compound, space group, case, experiment, functional, remark, result
Ti3Mo, Cmcm, -, -, DFT-r2SCAN, "doubtful: the average over energy may be far from the value at the Fermi level itself, and can even change the other way", N(E) within ~0.2 eV of E_F 1.316 states/eV per atom
monoclinic AlBNP, C2/m, under 15 GPa, -, rev-vdW-DF2, -, theoretical direct band gap 1.508 eV
rhombohedral Bi2AuK5, R-3m, -, -, MACE-MPA-0 (machine-learned potential), -, arithmetic mean of the Voigt and Reuss shear moduli 5.42 GPa; Young's modulus E in the Hill approximation 14.56 GPa; single-crystal elastic constant C11 26.94 GPa; single-crystal elastic constant C12 13.36 GPa; single-crystal elastic constant C13 6.38 GPa; single-crystal elastic constant C33 32.91 GPa
rhombohedral C6F15P, R-3, under 1.5 GPa, "C6F15P (R-3) at ambient pressure: volume 12.85 Å³/atom (100 K, diffraction)", rVV10, -, mean atomic volume 11.4 Å3/atom
trigonal Al2Co8TaW, P3m1, -, -, PET-OMat-S (machine-learned potential), without LO-TO splitting, highest Γ-point phonon frequency 394 cm^-1
Ca2Rh, I4/mcm, -, -, optB88-vdW, -, N(E) within ~0.2 eV of E_F 0.576 states/eV per atom; energy difference ΔE with respect to the Fm-3m phase -93.31 meV atom⁻¹
orthorhombic Au2Cr, Pnma, -, -, DFT-r2SCAN, not the ground state, bulk modulus B 125 GPa
monoclinic Ti2TaS2Se4, Cm, -, -, PBEsol+DMFT, -, max. long-lived d moment (PM state) 0.119 Bohr magnetons; largest instantaneous d-shell magnetic moment 1.497 Bohr magnetons; quasi-particle mass in units of the bare band mass 1.112
ZrPtGe, Pnma, +0.5% biaxial strain in the (001) plane, "unstrained ZrPtGe (Pnma): volume 16.91 Å³/atom (295 K, diffraction)", DFT-r2SCAN, -, mean atomic volume 17.2 Å3/atom
hexagonal Au2BaSi, P6_3/mmc, -, -, DFT-HSE06, -, N(E) within ~0.2 eV of E_F 0.343 states/eV per atom
rhombohedral NiBaF6, R-3m, under biaxial strain of +3% in the (0001) plane, -, DFT-HSE06, -, theoretical direct band gap 4.035 eV; harmonic mean of the directional hole effective masses 3.922 m_e; total energy per atom referenced to zero strain 5.129 meV atom⁻¹; average in-plane stress (tensile positive) 2.194 GPa
triclinic C5H4N2O3Se2, P-1, under 1.5 GPa, -, PET-OMAD-S+D3(BJ) (machine-learned potential), -, mean atomic volume 10.2 Å3/atom
orthorhombic PdNb3Ta2, Cmmm, -, -, MACE-MPA-0 (machine-learned potential), -, arithmetic mean of the Voigt and Reuss shear moduli 49.26 GPa; Young's modulus E in the Hill approximation 136.0 GPa; Hill-averaged Poisson ratio 0.380; isotropic aggregate V_P 4.676 km/s; v_t (polycrystal) 2.056 km/s; elastic-constant Debye temperature T_D 264.9 K
powellite (MoCaO4), -, under biaxial strain of +0.8% in the (100) plane, -, DFT-PBEsol, -, m_e* 2.62 m_e
tetragonal Cr2VTa5, I4/mmm, under biaxial strain of +4.5% in the (110) plane, -, r2SCAN-L, -, N(E) within ~0.2 eV of E_F 1.228 states/eV per atom
CsRbLi2SiO4, P-1, -, -, TASK, -, theoretical direct band gap 7.133 eV
monoclinic Sn3O4, P2_1/c, +1.5% axial strain in the [001] direction, -, LAK, -, harmonic mean of the directional hole effective masses 1.936 m_e
tetragonal In3Pu, P4/mmm, -, -, PBEsol+SOC, not the ground state, N(E) within ~0.4 eV of E_F 1.604 states/eV per atom; maximum site-projected spin moment 4.791 Bohr magnetons; largest magnitude of the atomic orbital moment μ_L 2.727 Bohr magnetons
tetragonal InN, P4_2/mnm, -, InN (P63mc): volume 15.39 Å³/atom (diffraction), GFN1-xTB (tight binding), -, mean atomic volume 18.4 Å3/atom
tetragonal Sn2MoO6, P4_2/mnm, -, -, DFT-HSE06, -, maximum site-projected spin moment 1.711 Bohr magnetons
thiourea (CH4N2S), Pnma, under 1.5 GPa, -, rVV10, -, theoretical direct band gap 3.060 eV
trigonal ScGe2GaTe5, P3m1, -, -, r2SCAN+rVV10, -, mean atomic volume 27.6 Å3/atom
rhombohedral TiNiO3, R-3, "R-3 site ordering, fraction of unlike pairs = 62%", -, DFT-r2SCAN, not the ground state, mean atomic volume 10.2 Å3/atom
hexagonal ZnCuRhY3Mg3, P-62c, -, -, GAM, -, theoretical bandgap energy 0.00 eV
cubic Cd7Ir3, Im-3m, under biaxial strain of -1% in the (111) plane, -, DFT-r2SCAN, -, N(E) within ~0.4 eV of E_F 0.469 states/eV per atom; total energy per atom referenced to zero strain 1.323 meV atom⁻¹; average in-plane stress (tensile positive) -0.855 GPa
Ag2Pd2SbAs, P4mm, -, -, vdW-DF-cx, -, N(E) within ~0.2 eV of E_F 0.380 states/eV per atom
monoclinic C2I4O2Pt2, C2/c, under 1 GPa, -, rev-vdW-DF2, -, mean atomic volume 26.6 Å3/atom
Co4Pt5Cu, P4/mmm, -, -, DFT (LDA), -, "single-crystal elastic constant C13 205.2 GPa; single-crystal elastic constant C33 356.5 GPa; single-crystal elastic constant C44 147.2 GPa; maximum site-projected spin moment 1.809 Bohr magnetons; E_MCA (positive: easy axis, negative: easy plane) 0.643 meV atom⁻¹; K_MCA (> 0 for an easy axis) 8.130 MJ/m³"
orthorhombic Cu2SiSe2S, Cmc2_1, -, -, r2SCAN+rVV10, -, m_e* 0.18 m_e
monoclinic SnHgNa2SSe3, Cm, -, -, DFT-PBEsol, -, a 7.849 Å; b lattice parameter 8.262 Å; c-axis length 6.927 Å; ρ 4.937 g cm⁻³; average nearest-neighbor distance ⟨d_NN⟩ 2.612 Å; β angle of the conventional unit cell 108.2 degrees
rhombohedral BiFe2NaO6, R3, "AFM, alternating (0001) planes", -, DFT-PBEsol, -, mean atomic volume 10.7 Å3/atom
Rb2KAu3Sb2, R-3m, on the lattice of Rb2KAg3Sb2, -, DFT-PBEsol, -, m_e* 0.23 m_e